Compound; Symmetry; System; experiment; Theory; Remark; Volume [Å³ per atom]
Re2S2TeSe; #44; -; -; MACE-MPA-0 (machine-learned potential); -; 20.6
half-Heusler ZrNiGe; F-43m; -1.5% biaxial strain in the (001) plane; -; DFT-LDA; -; 15.7
Li3Tl2Br5; #12; +1% (001) biaxial strain; -; MACE-MPA-0 (machine-learned potential); -; 29.6
Mg2NiO3; #71; -1.5% uniaxial deformation along [100]; -; DFT-LDA; -; 8.9
LaN; P63/mmc; -; LaN (Fm-3m): volume 18.50 Å³/atom (diffraction); SCAN+rVV10; -; 21.2
HfTa3C2N2; #156; -; -; GGA-PBEsol; -; 11.4
Nb3CrC4; #221; -; -; MS1; -; 10.8
LaYC4; #65; -; -; HSE; -; 15.5
RhPt3B4; #21; -; -; r²SCAN; -; 13.6
MoNiSi2; #129; -; -; r²SCAN-L; -; 13.1
InNiVBr6; #149; -; -; HSE; not the ground state; 27.3
LaYPd2; #6; -; -; PET-OMat-S (machine-learned potential); -; 24.2
ScZnGaO4; #74; -; -; BEEF-vdW; -; 11.6
WZnAl2; #119; -; -; r²SCAN; -; 14.5
Ga2S2Se; Imm2; -; -; PET-OMAD-S (machine-learned potential); -; 22.2
h-boron nitride; -; -1.2% (0001) biaxial strain; unstrained BN (P63/mmc): volume 9.04 Å³/atom (diffraction); r²SCAN+rVV10; -; 8.6